First-principles data

Q: What does DFT-LDA give for ordered ZnSiP0.5As1.5 (C2) ((001) biaxial strain, ε∥ = +3%, ε⊥ = 0)?
A: The energy relative to the unstrained cell is 20.89 meV/atom and the mean in-plane stress, positive in tension is 5.332 GPa.

Task: estimate the DFT (PBEsol) result for Pt5YAs (P4/mmm).
Answer: formation energy -0.72 eV/atom

Task: estimate the hybrid DFT (HSE06) result for PbSnC3Si3 (Pm).
Answer: bulk modulus 49 GPa

Q: What does DFT (PBEsol) give for CdCuAgSiTe4 (I-4)?
A: The lowest optical phonon at the zone centre (negative if imaginary) is 32.75 cm⁻¹.

Task: estimate the DFT (PBEsol) result for Zn3NF3 (Pm-3m).
Answer: electron effective mass 0.26 m_e

Q: What does DFT (PBEsol) give for Cu2HgIn2Se3S2 (Cm)?
A: The bulk modulus is 64 GPa.

Q: What does PET-OMAD-S (machine-learned potential) give for silver indium sulfide (AgInS2) (P3m1) (remark: without LO-TO splitting)?
A: The highest zone-center phonon is 337 cm-1.

Task: estimate the DFT (PBEsol) result for InGa4AsSb4 (R3m).
Answer: lowest optical phonon at the zone centre (negative if imaginary) 28.27 cm⁻¹

Task: estimate the DFT (r2SCAN) result for tetragonal platinum(II) sulfide (uniaxial strain ∥ [100]: -0.5%).
Answer: volume 18.6 Å³/atom
Measurements on unstrained PtS (P42/mmc) find a volume of 18.36 Å³/atom (diffraction).

Q: What does DFT (PBEsol) give for Li2SiSSe2 (Cmc21)?
A: The formation energy is -0.93 eV/atom.

Task: estimate the DFT (PBEsol) result for SnGe (F-43m).
Answer: volume 28.5 Å³/atom

Task: estimate the DFT (PBEsol) result for GaIr2Sc (Fm-3m) ((110)-plane biaxial strain: +2%).
Answer: lowest optical phonon at the zone centre (negative if imaginary) 142.3 cm⁻¹

Task: estimate the optB88-vdW result for W2NbS4Te2 (Cm) (under an applied pressure of 3 GPa).
Answer: calculated band gap 0.00 eV

Task: estimate the WC result for TiCu2Ag2S4 (I-42m) (remark: doubtful: it includes the strain energy of another functional's geometry).
Answer: formation energy -0.56 eV/atom

Q: What does HSE06+D3 give for AgBS2 (C2/c) (-2% biaxial strain in the (001) plane)?
A: The lowest optical phonon at the zone centre (negative if imaginary) is 49.10 cm⁻¹.

Q: What does MACE-MPA-0 (machine-learned potential) give for Nb2Hf2CN2 (Imm2)?
A: The lowest optical phonon at the zone centre (negative if imaginary) is 114.9 cm⁻¹.

Q: What does PET-OMat-S (machine-learned potential) give for CaScZn4 (Pmmm)?
A: The lowest optical phonon at the zone centre (negative if imaginary) is 84.02 cm⁻¹.

Q: What does MS1 give for Ta2AlScO8 (Cmmm)?
A: The electron effective mass is 1.10 m_e.

Q: What does M06 give for LiNbO3-type magnesium metasilicate (under an applied pressure of 3 GPa)?
A: The calculated band gap is 8.66 eV.
In experiments on MgSiO3 (enstatite, Pbca) at ambient pressure, the band gap is 8.8 eV (300 K, normal-incidence specular reflectance).

Q: What does DFT (r2SCAN) give for fluorite-type lutetium dihydride?
A: The resistivity at 300 K is 13.7 μΩ cm.
When LuH2 (Fm-3m) is measured, the resistivity is 9.3 μΩ cm (cubic fluorite, 295 K, four-probe resistivity).

Task: estimate the BEEF-vdW result for Au4Ge4BiSb3 (P3m1).
Answer: formation energy 0.11 eV/atom

Task: estimate the hybrid DFT (HSE06) result for ordered Ta0.75Nb0.25CoGe (P-43m) ([110] axis strained by +1%, remaining dimensions unchanged).
Answer: mean distance to the nearest neighbour 2.445 Å, shortest distance from Ta to its first shell of neighbours 2.445 Å and longest distance from Ta to its first shell of neighbours 2.459 Å

Task: estimate the r²SCAN+D3(BJ) result for ilmenite-type magnesium metagermanate (uniaxial strain ∥ [0001]: -3%).
Answer: static dielectric constant 9.7
In the lab, unstrained MgGeO3 (Pbca) shows a static permittivity of 6.8 (polycrystal, microwave dielectric measurement).

Task: estimate the hybrid DFT (HSE06) result for CoPtMo2 (Pmm2).
Answer: formation energy 0.08 eV/atom